Calculated properties

* Co2Al3F15 [P2/m]: r2SCAN+U volume per atom 12.8 Å³ per atom
* Ni4SnGe2Si [Pm]: r2SCAN volume per atom 13.9 Å³ per atom
* CoVReO7 [Cmc2_1]: r2SCAN+U volume per atom 18.5 Å³ per atom
* MgPtO3 [R-3]: vdW-DF-cx volume per atom 10.8 Å³ per atom
* BaAgF4 [Cmc21]: r2SCAN volume per atom 16.8 Å³ per atom
* ZrFeSb [Pnma]: PBE volume per atom 18.3 Å³ per atom
* Ra2ZrTiO6 [Amm2]: r2SCANh volume per atom 14.6 Å³ per atom
* Hg2OBr [C2/c]: r2SCAN+rVV10 volume per atom 21.3 Å³ per atom
* CsCu3O2 [P-3m1]: r2SCAN volume per atom 21.0 Å³ per atom [expt.: volume = 21.65 Å³/atom (diffraction)]
* Ba3(BO3)P [P63/mmc]: PBE volume per atom 22.7 Å³ per atom [expt.: volume = 22.13 Å³/atom (diffraction)]
* MnCN2 [I-42d]: r2SCAN volume per atom 13.8 Å³ per atom
* TaMoS [P4/nmm]: r2SCAN+rVV10 volume per atom 17.0 Å³ per atom
* Y2NI2F [Pccm]: r2SCAN+D4 volume per atom 24.8 Å³ per atom
* NaLiTeO4 [P2/m]: r2SCAN+rVV10 volume per atom 12.4 Å³ per atom
* CdAl2Se4 [Pmm2]: r2SCAN volume per atom 26.2 Å³ per atom [expt.: CdAl2Se4 (I-4): volume = 25.20 Å³/atom (diffraction)]
* MgV3Ni2B4 [Pmmm]: PBE volume per atom 10.1 Å³ per atom
* MgAl2H8 [P2], NM calculation: vdW-DF-cx volume per atom 9.2 Å³ per atom
* Tl2CuNiF6 [P4/mbm]: r2SCAN+rVV10 volume per atom 13.6 Å³ per atom
* (N4H4)(Cl2)2 [P-1]: rev-vdW-DF2 volume per atom 15.1 Å³ per atom
* Ba3WN4 [P-421c], no spin: PBE volume per atom 20.4 Å³ per atom
* Li3MgNbO5 [C2/c]: r2SCAN+U volume per atom 9.1 Å³ per atom
* Ba3TiWO8 [R3m]: r2SCAN volume per atom 16.9 Å³ per atom
* BAsO3 [R3]: r2SCAN volume per atom 27.9 Å³ per atom
* RbNaSc2O4 [C2/m]: r2SCAN volume per atom 13.6 Å³ per atom